formula	space group	case	method	remark	result	observed
Al6Mn5WSi6	P4mm	double counting: fixed, bands: pbesol, kelvin: 600	PBEsol+DMFT at 600 K with a fixed double counting, paramagnetic	-	band gap of the paramagnetic state from DMFT 0.0 eV; mass enhancement m*/m from DFT+DMFT 1.11; γ per formula unit (DMFT) 5.8 mJ/(mol K²); largest long-lived local moment along one axis in paramagnetic DMFT 0.12 μ_B; largest single-axis instantaneous local moment from dynamical mean-field theory 1.76 μ_B	-
Ga3In4Co3	Im-3m	double counting: fixed, bands: pbesol, kelvin: 600	PBEsol+DMFT at 600 K with a fixed double counting, paramagnetic	-	band gap of the paramagnetic state from DMFT 0.0 eV; mass enhancement m*/m from DFT+DMFT 1.59; γ per formula unit (DMFT) 31.5 mJ/(mol K²); largest long-lived local moment along one axis in paramagnetic DMFT 0.44 μ_B; largest single-axis instantaneous local moment from dynamical mean-field theory 1.45 μ_B	-
Pd3Se2	R32	-	PBEsol+DMFT at 600 K with a fixed double counting, paramagnetic	-	band gap of the paramagnetic state from DMFT 0.0 eV; mass enhancement m*/m from DFT+DMFT 1.08; γ per formula unit (DMFT) 5.1 mJ/(mol K²); largest single-axis instantaneous local moment from dynamical mean-field theory 0.83 μ_B; largest long-lived local moment along one axis in paramagnetic DMFT 0.04 μ_B	-
CoCaN	P42/mmc	double counting: fixed, bands: pbesol, kelvin: 600	PBEsol+DMFT at 600 K with no U on the anions and a fixed double counting, paramagnetic	-	band gap of the paramagnetic state from DMFT 0.0 eV; mass enhancement m*/m from DFT+DMFT 2.71; γ per formula unit (DMFT) 21.0 mJ/(mol K²); largest long-lived local moment along one axis in paramagnetic DMFT 0.86 μ_B; largest single-axis instantaneous local moment from dynamical mean-field theory 1.56 μ_B	-
TiYGe	Pnma	double counting: fixed, bands: pbesol, kelvin: 600	PBEsol+DMFT at 600 K with a fixed double counting, paramagnetic	-	band gap of the paramagnetic state from DMFT 0.0 eV; mass enhancement m*/m from DFT+DMFT 1.36; γ per formula unit (DMFT) 16.7 mJ/(mol K²); largest long-lived local moment along one axis in paramagnetic DMFT 0.53 μ_B; largest single-axis instantaneous local moment from dynamical mean-field theory 1.69 μ_B	-
LuCo2Zn4	I4/mmm	double counting: fixed, bands: r2scan, kelvin: 600	r2SCAN+DMFT at 600 K with a fixed double counting, paramagnetic	-	band gap of the paramagnetic state from DMFT 0.0 eV; largest long-lived local moment along one axis in paramagnetic DMFT 0.59 μ_B; largest single-axis instantaneous local moment from dynamical mean-field theory 1.45 μ_B	-
HfTiMn3Al	R3m	double counting: fixed, bands: pbesol, kelvin: 600	PBEsol+DMFT at 600 K with a fixed double counting, paramagnetic	-	band gap of the paramagnetic state from DMFT 0.0 eV; mass enhancement m*/m from DFT+DMFT 2.30; γ per formula unit (DMFT) 38.8 mJ/(mol K²); largest long-lived local moment along one axis in paramagnetic DMFT 1.24 μ_B; largest single-axis instantaneous local moment from dynamical mean-field theory 2.44 μ_B	-
GaVTi2	Cmcm	double counting: fixed, bands: pbesol, kelvin: 600	PBEsol+DMFT at 600 K with a fixed double counting, paramagnetic	-	band gap of the paramagnetic state from DMFT 0.0 eV; mass enhancement m*/m from DFT+DMFT 1.38; γ per formula unit (DMFT) 11.0 mJ/(mol K²); largest long-lived local moment along one axis in paramagnetic DMFT 0.60 μ_B; largest single-axis instantaneous local moment from dynamical mean-field theory 1.98 μ_B	-
MnP-type NiSi	Pnma	double counting: fixed, bands: r2scan, kelvin: 600	r2SCAN+DMFT at 600 K with a fixed double counting, paramagnetic	-	band gap of the paramagnetic state from DMFT 0.0 eV; mass enhancement m*/m from DFT+DMFT 1.10; largest long-lived local moment along one axis in paramagnetic DMFT 0.00 μ_B	NiSi (Pnma): band gap = 0 eV (a metal, no gap)
V9Cr3Ni4	P-42m	double counting: fixed, bands: pbesol, kelvin: 600	PBEsol+DMFT at 600 K with a fixed double counting, paramagnetic	-	band gap of the paramagnetic state from DMFT 0.0 eV; mass enhancement m*/m from DFT+DMFT 1.50; γ per formula unit (DMFT) 127.0 mJ/(mol K²); largest long-lived local moment along one axis in paramagnetic DMFT 0.87 μ_B; largest single-axis instantaneous local moment from dynamical mean-field theory 2.21 μ_B	-
Co2Si3	P-3m1	double counting: fixed, bands: r2scan, kelvin: 600	r2SCAN+DMFT at 600 K with a fixed double counting, paramagnetic	-	band gap of the paramagnetic state from DMFT 0.0 eV; mass enhancement m*/m from DFT+DMFT 1.17; γ per formula unit (DMFT) 3.9 mJ/(mol K²); largest long-lived local moment along one axis in paramagnetic DMFT 0.04 μ_B; largest single-axis instantaneous local moment from dynamical mean-field theory 1.25 μ_B	-
Fe4Ge3Si	R3	double counting: fixed, bands: r2scan, kelvin: 600	r2SCAN+DMFT at 600 K with a fixed double counting, paramagnetic	-	band gap of the paramagnetic state from DMFT 0.0 eV; largest long-lived local moment along one axis in paramagnetic DMFT 0.48 μ_B; largest single-axis instantaneous local moment from dynamical mean-field theory 1.73 μ_B	-
Nb5Ti2ScS12	P321	double counting: fixed, bands: pbesol, kelvin: 600	PBEsol+DMFT at 600 K with a fixed double counting, paramagnetic	-	band gap of the paramagnetic state from DMFT 0.0 eV; mass enhancement m*/m from DFT+DMFT 1.79; γ per formula unit (DMFT) 36.5 mJ/(mol K²); largest long-lived local moment along one axis in paramagnetic DMFT 0.63 μ_B; largest single-axis instantaneous local moment from dynamical mean-field theory 1.67 μ_B	-
CuNiSrLi2N2	Amm2	-	PBEsol+DMFT at 600 K with a fixed double counting, paramagnetic	-	band gap of the paramagnetic state from DMFT 0.0 eV; mass enhancement m*/m from DFT+DMFT 1.70; γ per formula unit (DMFT) 6.8 mJ/(mol K²); largest single-axis instantaneous local moment from dynamical mean-field theory 1.09 μ_B; largest long-lived local moment along one axis in paramagnetic DMFT 0.30 μ_B	-
Sn5Pd4Fe2Ti2Zr3	P42/nmc	double counting: fixed, bands: r2scan, kelvin: 600	r2SCAN+DMFT at 600 K with a fixed double counting, paramagnetic	-	band gap of the paramagnetic state from DMFT 0.0 eV	-
Ti2ReIr	Fm-3m	double counting: fixed, bands: r2scan, kelvin: 600	r2SCAN+DMFT at 600 K with a fixed double counting, paramagnetic	-	band gap of the paramagnetic state from DMFT 0.0 eV; mass enhancement m*/m from DFT+DMFT 1.05; largest long-lived local moment along one axis in paramagnetic DMFT 0.00 μ_B	-
V4BS8	F-43m	j: 0.32, double counting: fixed, bands: pbesol, kelvin: 600	PBEsol+DMFT at 600 K with J = 0.32 eV and a fixed double counting, paramagnetic	-	band gap of the paramagnetic state from DMFT 0.0 eV; mass enhancement m*/m from DFT+DMFT 1.40; γ per formula unit (DMFT) 27.2 mJ/(mol K²); largest long-lived local moment along one axis in paramagnetic DMFT 0.36 μ_B; largest single-axis instantaneous local moment from dynamical mean-field theory 1.71 μ_B	-
V2WMo	F-43m	-	PBEsol+DMFT at 600 K with a fixed double counting, paramagnetic	-	band gap of the paramagnetic state from DMFT 0.0 eV; mass enhancement m*/m from DFT+DMFT 1.19; γ per formula unit (DMFT) 10.6 mJ/(mol K²); largest single-axis instantaneous local moment from dynamical mean-field theory 1.86 μ_B; largest long-lived local moment along one axis in paramagnetic DMFT 0.20 μ_B	-
Nb8Ga2NiTe8	I222	double counting: fixed, bands: pbesol, kelvin: 600	PBEsol+DMFT at 600 K with a fixed double counting, paramagnetic	-	band gap of the paramagnetic state from DMFT 0.0 eV; mass enhancement m*/m from DFT+DMFT 1.19; γ per formula unit (DMFT) 32.1 mJ/(mol K²); largest long-lived local moment along one axis in paramagnetic DMFT 0.17 μ_B; largest single-axis instantaneous local moment from dynamical mean-field theory 1.74 μ_B	-
CoFe3La2Ge4	C222	double counting: fixed, bands: r2scan, kelvin: 600	r2SCAN+DMFT at 600 K with a fixed double counting, paramagnetic	-	band gap of the paramagnetic state from DMFT 0.0 eV; largest long-lived local moment along one axis in paramagnetic DMFT 0.90 μ_B; largest single-axis instantaneous local moment from dynamical mean-field theory 2.03 μ_B	-
Mo6V3In2S18	P-1	double counting: fixed, bands: pbesol, kelvin: 600	PBEsol+DMFT at 600 K with a fixed double counting, paramagnetic	-	band gap of the paramagnetic state from DMFT 0.0 eV; mass enhancement m*/m from DFT+DMFT 1.60; γ per formula unit (DMFT) 29.3 mJ/(mol K²); largest long-lived local moment along one axis in paramagnetic DMFT 0.60 μ_B; largest single-axis instantaneous local moment from dynamical mean-field theory 1.93 μ_B	-
AlNi4Si3	P-6m2	double counting: fixed, bands: r2scan, kelvin: 600	r2SCAN+DMFT at 600 K with a fixed double counting, paramagnetic	-	band gap of the paramagnetic state from DMFT 0.0 eV; mass enhancement m*/m from DFT+DMFT 1.11; γ per formula unit (DMFT) 4.2 mJ/(mol K²); largest long-lived local moment along one axis in paramagnetic DMFT 0.02 μ_B; largest single-axis instantaneous local moment from dynamical mean-field theory 0.94 μ_B	-
TcNdAsO	P4/nmm	double counting: fixed, kelvin: 600	PBEsol+DMFT at 600 K with a fixed double counting, paramagnetic	4f levels left out; 4f moments left out	band gap of the paramagnetic state from DMFT 0.0 eV; mass enhancement m*/m from DFT+DMFT 1.30; γ per formula unit (DMFT) 5.4 mJ/(mol K²); largest long-lived local moment along one axis in paramagnetic DMFT 0.30 μ_B; largest single-axis instantaneous local moment from dynamical mean-field theory 1.75 μ_B	-
SnFe3	Pm-3m	double counting: fixed, bands: pbesol, kelvin: 600	PBEsol+DMFT at 600 K with a fixed double counting, paramagnetic	-	band gap of the paramagnetic state from DMFT 0.0 eV; largest long-lived local moment along one axis in paramagnetic DMFT 1.96 μ_B; largest single-axis instantaneous local moment from dynamical mean-field theory 2.41 μ_B	-